Li2CuIn (F-43m)
functional: r2SCAN meta-GGA
formation energy: -0.3 eV/atom

Cs2K2ZnBi2 (#166)
functional: DFT (PBEsol)
volume: 47 Å³/atom

Hf4Si2CN (#164)
functional: HSE06 hybrid DFT
lowest optical phonon at the zone centre (negative if imaginary): 67.05 cm⁻¹

alpha-NaHg, at 4 GPa
functional: DFT (PBEsol)
density of states within about 0.4 eV of the Fermi level: 0.364 states/eV per atom

CrVO4-type PVO4 (#63), spins parallel
functional: DFT (PBEsol)
volume: 11 Å³/atom
experiment: PVO4 (Cmcm): volume 10.65 Å³/atom (diffraction)

In2AlSe4 (I-4), -1.5% biaxial strain in the (001) plane
functional: r2SCAN meta-GGA
lattice constant a: 6.044 Å
lattice constant c: 11.16 Å
density: 4.662 g/cm³
mean distance to the nearest neighbour: 2.486 Å
shortest distance from In to its first shell of neighbours: 2.610 Å
longest distance from In to its first shell of neighbours: 2.812 Å

ordered Ti0.125Zr0.875 (#71), on the lattice of ScZr7
functional: r2SCAN meta-GGA
mean distance to the nearest neighbour: 2.958 Å
mean distance from the Ti site to its 14 nearest neighbours: 3.312 Å

Pt3Ag2Cu2 (#107)
functional: TPSS
remark: doubtful: it includes the strain energy of another functional's geometry
formation energy: 0.0 eV/atom

CdBiSeS (R3m)
functional: PET-OMat-S (machine-learned potential)
formation energy: -0.3 eV/atom

BaZrPd2Sb2 (#164), +1.5% biaxial strain in the (0001) plane
functional: r2SCAN meta-GGA
density of states within about 0.2 eV of the Fermi level: 0.465 states/eV per atom
energy relative to the unstrained cell: 6.112 meV/atom
mean in-plane stress, positive in tension: 2.600 GPa

CsZnP (#187), -2.4% uniaxial strain along [1-100]
functional: r2SCAN meta-GGA
remark: doubtful
hole mass (harmonic mean over directions): 0.276 m_e

Ti2PtSiGe (#71)
functional: DFT (PBEsol)
shear modulus (Hill average): 93.18 GPa
Young's modulus (Hill average): 236.8 GPa
highest zone-centre vibration of the computed cell: 481.9 cm⁻¹
energy relative to the Pmc21 order: -3.080 meV/atom
Poisson's ratio (Hill average): 0.271
longitudinal speed of sound in a polycrystal: 5.838 km/s

Pd3Cu2In2 (#12)
functional: DFT (PBEsol)
lattice constant a: 8.437 Å
lattice constant b: 4.128 Å
lattice constant c: 6.207 Å
density: 10.57 g/cm³
mean distance to the nearest neighbour: 2.596 Å
β of the conventional cell: 100.7 °

K2BaMnV2O8 (#164), +1% biaxial strain in the (11-20) plane
functional: PBEsol+DMFT
computed band gap: 2.8 eV

OsIn3 (P42/mnm)
functional: PET-OMAD-S (machine-learned potential)
remark: without LO-TO splitting
highest zone-center phonon frequency: 232 cm-1

Y6WO12 (R-3), +2% uniaxial strain along [0001]
functional: r2SCAN meta-GGA
computed smallest direct gap: 3.542 eV